Computed values

phosphorus trifluoride (P63, No. 173), P = 4 GPa by LDA → computed band gap 5.56 eV
holmium digallide (Fd-3m, No. 227) by MACE-MPA-0 (machine-learned potential) → energy of formation -0.56 eV per atom
PtPdZnGa (P4mm) by PET-OMAD-S (machine-learned potential) → lowest optical phonon at the zone centre (negative if imaginary) 73.01 cm⁻¹
PdAuSb4 (P4/mmm, No. 123) by WC → volume 24.7 Å³ per atom
LiAg2TaSe4 (I-4) by HSE06 → lattice constant a 6.013 Å, lattice constant c 11.68 Å, density 5.660 g/cm³, mean distance to the nearest neighbour 2.493 Å, shortest distance from Li to its first shell of neighbours 2.562 Å, longest distance from Li to its first shell of neighbours 2.562 Å
B2 MnRh by LDA → volume 12.9 Å³ per atom [expt.: volume = 14.10 Å³/atom (diffraction)]
V3Ir2 (P4/mmm) by PBEsol → energy of formation -0.39 eV per atom
Nb4Ta3Mo2 (P-3m1), at 8 GPa by HSEsol+SOC → volume 16.3 Å³ per atom
TiSnPt2S8 (C2/m) by GFN1-xTB (tight binding) → computed smallest direct gap 0.525 eV
YNi2Ge2 (P4/nmm), on the lattice of YPt2Ge2 by HSE06 → computed band gap 0.00 eV
HfPdAg (I4mm, No. 107), uniaxial [110] strain of +1% by HSE12s → density of states within about 0.2 eV of the Fermi level 0.279 states/eV per atom, mean Fermi velocity 6.871 10⁵ m/s
C10H4N4S4 (P21/c, No. 14), P = 6 GPa by HSE06+D3 → lattice constant a 5.391 Å, lattice constant b 5.566 Å, lattice constant c 15.68 Å, density 2.219 g/cm³, mean distance to the nearest neighbour 1.299 Å, shortest distance from C to its first shell of neighbours 1.075 Å [expt.: C10H4N4S4 (P21/c): a = 5.814, b = 5.81, c = 17.366 Å (single crystal, 291 K, single-crystal X-ray diffraction, on the paper's own axes)]
W3Hf2Ta3C8 (P2/m, No. 10), at the lattice parameters of Cr3Hf2Ta3C8 by vdW-DF2 → density of states within about 0.4 eV of the Fermi level 0.289 states/eV per atom
TaPd2Al (P63/mmc) by r²SCAN → density 10.91 g/cm³, mean distance to the nearest neighbour 2.603 Å, lattice constant a 4.243 Å, lattice constant c 8.218 Å, mean distance from the Ta site to its 8 nearest neighbours 2.787 Å
Ta3Tl2S6 (R32, No. 155) by OFR2 → computed band gap 0.00 eV
RhAl2Cu2 (P4/m) by mBEEF (remark: doubtful: it relaxed to a cell whose proportions differ from the given one's by over 8%) → volume 12.6 Å³ per atom